Simulation summary

Task: estimate the LDA result for the (110) face of Sc4FeGa3 (space group P4/mmm, tetragonal) (11.3 Å film) (remark: doubtful: it includes the strain energy of another functional's geometry).
Answer: surface formation energy 1.70 J/m²

Q: What does PBEsol give for the (0001) face of Co3PtNi3 (space group P63/m, hexagonal) (10.2 Å film)?
A: The workfunction is 5.23 eV.

Q: What does SCAN give for Ag7AuSn (space group Imm2) (remark: doubtful: it includes the strain energy of another functional's geometry)?
A: The heat of formation is -0.01 eV atom⁻¹.

Task: estimate the r²SCAN result for BaAl2B2O7 (space group R32, rhombohedral).
Answer: density 3.022 g/cm³, average distance from each atom to its closest neighbor 1.564 angstrom, lattice parameter along the a axis 5.028 angstrom, c 24.46 angstrom and mean nearest-neighbour (NN) distance of aluminum for a coordination number of 4 1.745 angstrom
Experiment gives it a = 5.001, c = 24.378 Å.

Q: What does r²SCAN give for the (100) surface of FePtCu2 (space group I-4m2) (7.4 Å film)?
A: The magnetization M is 0.89 μB per atom.

Q: What does r²SCAN give for a Hf-on-Sc substitution (site 2 of 3) in LaSc3Zn4 (space group P4/mmm, tetragonal) (1 in 12)?
A: The DOS within ~0.4 eV of EF is 0.833 states/eV per atom.

Q: What does SG4 give for an Ag-on-Zn substitution (4-fold site) in SrAu2Zn2 (space group Cmme, orthorhombic) (1 in 12)?
A: The substitution energy is 0.38 eV.

Task: estimate the r2SCAN+rVV10 result for Hf5ZrMnZn5 (space group Imm2).
Answer: DOS within ~0.4 eV of EF 0.443 states/eV per atom

Q: What does HSE06 give for the (010) face of Ta5W (space group Cmmm, orthorhombic) (13.8 Å film)?
A: The DOS within ~0.2 eV of EF is 1.010 states/eV per atom.

Task: estimate the r²SCAN result for the (100) face of Cd2ZnS2Te (space group Imm2, orthorhombic) (6.2 Å film) (remark: doubtful: the cells may differ in a second way, such as a distortion that only some of them made, so their differences needn't come from the stated change).
Answer: ionisation energy 5.65 eV

Q: What does PBEsol give for the (001) face of Y3Fe4Ga4 (space group I-43m, cubic) (10.9 Å film) (remark: doubtful)?
A: The workfunction is 4.56 eV.

Task: estimate the r²SCAN result for the (110) face of RuRhZnSn (space group F-43m, cubic) (6.5 Å film).
Answer: theoretical electronic band gap 0.00 eV

Task: estimate the PBEsol result for Sn substituting for Mg in SrMgAu2Ga2 (space group P-3m1) (1 in 9).
Answer: DOS within ~0.4 eV of EF 0.392 states/eV per atom

Task: estimate the r²SCAN result for the (010) face of Y2IrSi2 (space group C2/m, monoclinic) (8.3 Å film).
Answer: surface formation energy 1.76 J/m²

Q: What does PET-OMat-S (machine-learned potential) give for ordered PbSe0.5Te0.5 (space group P4/nmm, tetragonal)?
A: The volume is 32.8 Å³ per atom.

Task: estimate the MACE-MPA-0 (machine-learned potential) result for the (110) face of Sr2Ca2In2N (space group I41/amd, tetragonal) (3.6 Å film).
Answer: surface formation energy 0.48 J/m²

Task: estimate the HSE06 result for a neutral Zr-site vacancy (site 2 of 2) in a sheet of Zr3TaSe8 (36-atom cell).
Answer: workfunction 6.12 eV

Task: estimate the MS0 result for MgHf2Ir3 (space group P4/mmm, tetragonal) (remark: doubtful: it includes the strain energy of another functional's geometry).
Answer: heat of formation -0.80 eV atom⁻¹

Task: estimate the HISS result for the (100) face of LaGe (space group Cmcm, orthorhombic) (9.1 Å film) (remark: doubtful: it includes the strain energy of another functional's geometry).
Answer: surface formation energy 1.32 J/m²

Q: What does HSE06 give for an Al-on-Zn substitution in Ca2ZnSi2O7 (space group P-421m, tetragonal) (1 in 4)?
A: The theoretical largest gap near EF is 5.707 eV and the theoretical energy separation between the highest filled and lowest empty states is 0.000 eV.

Q: What does PBEsol give for a (100)-oriented film of AuAg4In (about 13 Å thick (on the ordered crystal's own axes))?
A: The workfunction is 4.31 eV.

Q: What does PBEsol give for a neutral Pd vacancy in La2PdAs (space group Cmcm) (32-atom cell, from the pure elements)?
A: The defect formation energy is 1.69 eV.

Task: estimate the GAM result for the (101) face of Ta5Ga3 (space group I4/mcm, tetragonal) (11.3 Å film).
Answer: DOS within ~0.2 eV of EF 0.836 states/eV per atom

Task: estimate the PBEsol result for a neutral Hg-site vacancy (site 2 of 3) in BeHg3S4 (space group Cm, monoclinic) (32-atom cell, from the pure elements).
Answer: defect formation energy 2.08 eV

Task: estimate the LDA result for W3Se5S (space group Cm, monoclinic).
Answer: harmonic average of the effective mass of holes over crystal directions 0.831 m_0

Task: estimate the MEAM (force field) result for Mn3Co (space group P4/mmm).
Answer: single-crystal elastic constant C11 158.6 GPa, single-crystal elastic constant C12 161.6 GPa, single-crystal elastic constant C13 143.7 GPa, single-crystal elastic constant C33 173.5 GPa and single-crystal elastic constant C44 84.39 GPa

Q: What does HSE06 give for a C-on-P substitution in BaGaP2O8 (space group C2/m, monoclinic) (1 in 8) (remark: doubtful: the average over energy may be far from the value at the Fermi level itself, and can even change the other way)?
A: The DOS within ~0.4 eV of EF is 0.411 states/eV per atom.

Q: What does r²SCAN give for the (010) surface of InAl3Sb4 (space group Cm) (11.1 Å film)?
A: The electron affinity χ is 4.15 eV.

Q: What does PET-OMat-S (machine-learned potential) give for a nanosheet of WMo2ReSe8 (space group Pm, monoclinic) (1 layer) (remark: doubtful: it includes the strain energy of another functional's geometry)?
A: The heat of formation is -0.52 eV atom⁻¹.

Q: What does BEEF-vdW give for Bi substituting for Se (next to 3 Li, 2 Mn and 1 Sc) in Li2ScMnSe4 (space group P2/m) (1 in 16)?
A: The DOS within ~0.4 eV of EF is 0.225 states/eV per atom, the spin polarization near EF is 65.65 %, the net spin magnetic moment per cell is 15.03 Bohr magnetons and the largest atomic spin magnetic moment is 3.998 Bohr magnetons.

Q: What does PBEsol+U give for NdNiSb2 (space group P4/nmm, tetragonal)?
A: The magnetization M is 0.95 μB per atom.

Task: estimate the TASK result for USb2O6 (space group C2/m, monoclinic).
Answer: theoretical Eg^dir 1.623 eV